Computed values

Compound; Space group; System; Theory; Calculated band gap [eV]; experiment
rhombohedral Au₂InSnSb₂; R3m; -1.5% uniaxial strain along [0001]; DFT (PBE); 0.00; -
monoclinic ordered Sn₀.₂₅Ge₀.₇₅S; Pm; -; rSCAN; 1.11; Sn0.25Ge0.75S (Pnma): band gap 1.4 eV (nanostructure, diffuse reflectance)
orthorhombic Fe₃CoB₄; Imm2; +1% uniaxial strain along [100], other dimensions held; SCAN; 0.00; -
FeCoPdAu; Pmmm; -; BLYP; 0.00; -
orthorhombic ordered Mg₀.₅Zn₀.₅O; Imma; -; DFT-LDA; 1.99; Mg0.5Zn0.5O (alloy, P63mc): band gap 4.5 eV (film)
monoclinic HfSi₂Ge₃; Cm; -; r2SCAN meta-GGA; 0.00; -
cubic Fe₅ZnO₈; F4̄3m; -; WC; 0.00; -
cubic InZnH₃; Pm3̄m; -; r2SCAN meta-GGA; 0.00; -
orthorhombic AlOCl; Pmmn; +1% uniaxial strain along [100]; PBE+D3; 5.65; -
tetragonal YSc₂InN₄; I4̄m2; -; GW (G₀W₀@PBE); 1.55; -
Sb₂SeTe₂; -; 2D form; HSE06@PBE; 0.96; -
tetragonal TiO₂; P4₂/nmc; -; GW (G₀W₀@PBE); 3.81; TiO2 (phase not stated): band gap 3.05 eV (above 800 K)
monoclinic SnPtS₂Se₂; Pm; -; WC; 0.00; -
TiSn₂S₆; -; 2D form, +2.25% biaxial strain in its plane; TPSS; 0.75; -
rhombohedral Au₄InSn; R3; -; r2SCAN meta-GGA; 0.00; -
NaLiNi4O6; P-3m1; -; DFT-LDA; 0.00; -
monoclinic ordered Zr₀.₅Ti₀.₅O₂; C2/m; -1.5% biaxial strain in the (001) plane; r2SCAN meta-GGA; 3.25; unstrained Zr0.5Ti0.5O2 (alloy, Pbcn): band gap 3.65 eV (diffuse reflectance at room temperature)
orthorhombic SnTeO₄; Cmmm; -; PBE+D3(BJ); 0.51; -
monoclinic ordered Hf₁.₅Zr₁.₅N₂O₃; Cm; +2% uniaxial strain along [010]; HSE06@PBE; 4.32; -
tetragonal In₂NAs; P4̄m2; -; revPBE; 0.00; -
cubic ordered Mg₀.₅Hg₀.₅In₂S₄; F4̄3m; +3% biaxial strain in the (110) plane; HSE06 hybrid DFT; 1.51; -
Ge2ZrSiO6; Amm2; -; DFT (PBE); 2.71; -
tetragonal WO₃; P4/nmm; -; rev-vdW-DF2; 0.51; WO3 (P21/c): band gap 2.75 eV
hexagonal Pd₆GeSi₂; P6̄2m; +1% biaxial strain in the (0001) plane; r2SCAN meta-GGA; 0.00; -